First-principles data

TaNi2 [P6/mmm] | BEEF-vdW | mean atomic volume 13.3 Å³ per atom [experiment: TaNi2 (I4/mmm): volume = 13.11 Å³/atom (diffraction)]
tetragonal Nb$_4$TiTaSi$_4$ [P4/m, No. 83], under biaxial strain of +0.5% in the (001) plane | PBEsol | mean atomic volume 15.5 Å³ per atom
tetragonal Ga$_2$CdGeAs$_4$ [I$\bar{4}$2m, No. 121] | LDA | mean atomic volume 23.3 Å³ per atom
orthorhombic PbSnMgTe$_3$ [Imm2, No. 44] | r2SCAN+SOC | mean atomic volume 31.4 Å³ per atom
BiP3 [R3] | PET-OMAD-S (machine-learned potential) | mean atomic volume 23.2 Å³ per atom
hexagonal Zr$_3$Al [P$\bar{6}$m2, No. 187] | HISS+SOC | mean atomic volume 22.2 Å³ per atom [experiment: Zr3Al (Pm-3m): volume = 21.18 Å³/atom (diffraction)]
orthorhombic In$_5$As$_3$S$_2$O [Pmm2, No. 25] | SevenNet-l3i5 (machine-learned potential) | mean atomic volume 29.5 Å³ per atom
Li2InCl3 [Immm] | rMS-RPBEl | mean atomic volume 24.0 Å³ per atom
trigonal Mg$_2$STe [P3m1, No. 156], under biaxial strain of +2.25% in the (0001) plane | rSCAN | mean atomic volume 28.5 Å³ per atom
monoclinic lead zirconate (PbZrO$_3$) [P2$_1$/m, No. 11] | BLYP | mean atomic volume 15.4 Å³ per atom [experiment: PbZrO3 (Pbam): volume = 14.25 Å³/atom (300 K, diffraction)]
tetragonal SnGa$_4$As$_2$Se [I$\bar{4}$2m, No. 121] | r2SCAN0 | mean atomic volume 24.3 Å³ per atom
cubic Cd$_3$MgSe$_4$ [P$\bar{4}$3m, No. 215] | HSE06 | mean atomic volume 28.3 Å³ per atom